Computed values

r²SCAN predicts that K₂LiAs (#63) has a Hill shear modulus of 10.18 GPa, a Young's modulus E in the Hill approximation of 25.78 GPa, a Poisson's ratio (Hill) of 0.266, a polycrystalline longitudinal sound velocity of 3.814 km/s and a transverse elastic wave velocity in the polycrystal of 2.155 km/s.

GGA-PBEsol gives Cu4ZrSnSe6 (Cm) a cell volume per atom of 23 Å^3/atom.

r²SCAN gives ZrSe₂ (#129) an E_f of -1.3 eV atom⁻¹.

HSE predicts that Ge₆SSe₄Te (#8) (at 1.5 gigapascals) has a cell volume per atom of 23 Å^3/atom.

GGA-PBEsol gives Sr₄CoNi₃Ga₈ (#8) an E_f of -0.4 eV atom⁻¹.

r²SCAN+rVV10 gives TiMn₂Se₆ (#164) (at 2 gigapascals) a cell volume per atom of 20 Å^3/atom.

HSE gives CaIrFeP₂ (#119) an electronic DOS in a window of about ±0.2 eV centered on the Fermi energy of 0.206 states/eV per atom.

PET-OMat-S (machine-learned potential) gives Ir₃CuN (#221) a bulk modulus B_0 of 248 GPa.

rVV10 gives C₁₆H₂₄I₄CuN₂ (#5) a softest optical mode frequency at q = 0 (negative if unstable) of 24.30 cm⁻¹.

r²SCAN gives ZrRuFeSn (F-43m) a Hill shear modulus of 110.1 GPa, a Young's modulus E in the Hill approximation of 278.1 GPa, a stiffness matrix element C11 of 342.1 GPa, a stiffness matrix element C12 of 122.4 GPa and a stiffness matrix element C44 of 110.2 GPa.

MACE-MPA-0 (machine-learned potential) predicts that Gd₄BiSbS₄ (#123) has a softest optical mode frequency at q = 0 (negative if unstable) of -38.61 cm⁻¹.

r²SCAN+D3(BJ) gives SNF (#114) an onset energy of strong light absorption (abs. coeff. 10/μm) of 4.588 eV, a reflectance at 589 nm of 10.53 %, a real refractive index (589 nm) of 1.961, a 589 nm extinction coefficient of 0.000, a real refractive index (193 nm) of 2.258 and a 193 nm extinction coefficient of 0.810.

GGA-PBEsol gives AuInSn (#99) (at 4 gigapascals) an electronic DOS in a window of about ±0.2 eV centered on the Fermi energy of 0.396 states/eV per atom.

r²SCAN gives ScBiO₃ (#12) a cell volume per atom of 14 Å^3/atom. When ScBiO3 (C2) is measured, the volume is 13.73 Å³/atom (diffraction).

r²SCAN predicts that W₄Ir₂PtAg (#25) has a lattice parameter a of 2.763 Å, a b of 4.488 Å, a c of 9.849 Å, a density ρ of 19.34 g/cm³, a mean nearest-neighbour (NN) spacing of 2.756 Å and a shortest Ir nearest-neighbour distance of 2.755 Å.

HSE predicts that AgHgSI (#51) (biaxial ε_∥ = +2.4%, (001) plane) (remark: doubtful) has a hole eff. mass (directional harmonic avg.) of 1.356 m0.

PBE0 gives RbK₂Cu₃P₂ (#166) (ε_[11-20] = +0.75%, uniaxial) a calculated energy gap of 2.8 eV.

r²SCAN predicts that MgCdHg2S4 (Pmm2) has a bulk modulus B_0 of 59 GPa.

r²SCAN predicts that Pb₆CdSnSe₈ (#10) (ε_[100] = -1%, uniaxial) has a calculated energy gap of 0.3 eV.

DD-RSH-CAM gives AsH₄Br (#129) (keeping the PH₄Br lattice) a calculated E_g (direct) of 6.025 eV.

rVV10 predicts that C₁₂H₁₈Cd₂Cl₄N₆Te₂ (#2) has a bulk modulus B_0 of 14 GPa.

r²SCAN predicts that titanite-type CaGe₂O₅ (#15) (biaxial ε_∥ = +2.4%, (100) plane) has a cell volume per atom of 12 Å^3/atom. In the lab, unstrained CaGe2O5 (P1) shows a volume of 11.28 Å³/atom (diffraction).

PET-MAD-S 1.6 (machine-learned potential) gives SnC₉Si₂ (#115) (ε_[110] = +1.2%, uniaxial) a strain-induced change in total energy of 1.428 meV atom⁻¹ and a longitudinal stress in uniaxial tension (+) or compression (−) of 4.612 GPa.

r²SCAN gives Ti₂FeCoSb₂ (#160) (remark: doubtful) a total magnetic moment per atom of 0.2 μB/atom.

HSE gives Cu₂HgSnSe₂S₂ (#42) (biaxial ε_∥ = -1.6%, (001) plane) a calculated E_g (direct) of 0.567 eV.

GGA-PBEsol gives ordered In₀.₅Ga₀.₂₅Al₀.₂₅Sb (#38) (biaxial ε_∥ = +0.5%, (001) plane) (remark: without LO-TO splitting) a highest optical phonon frequency at Γ of 296 cm⁻¹.

Stillinger-Weber (force field) predicts that Cd₃Zn₃S₂Se₄ (#156) has a Hill shear modulus of 33.89 GPa, a Young's modulus E in the Hill approximation of 86.36 GPa, a stiffness matrix element C11 of 116.8 GPa, a stiffness matrix element C12 of 42.54 GPa, a stiffness matrix element C13 of 36.50 GPa and a stiffness matrix element C33 of 109.7 GPa.

r²SCAN-L gives W₃NbSe₈ (#187) (remark: doubtful: it includes the strain energy of another functional's geometry) an E_f of -0.7 eV atom⁻¹.

r²SCAN gives GeO₂ (#87) a calculated E_g (direct) of 3.700 eV. Experiment gives GeO2 (rutile, P42/mnm) a band gap of 4.68 eV.

GGA-PBEsol gives RbBe4P3 (R-3m) a conduction-band effective mass of 0.34 m0.

LDA gives CoNi2Si6 (I4/mmm) (remark: doubtful: it includes the strain energy of another functional's geometry) an E_f of -0.5 eV atom⁻¹.

MACE-MPA-0 (machine-learned potential) gives Hf₂CrAg (#123) a bulk modulus B_0 of 103 GPa.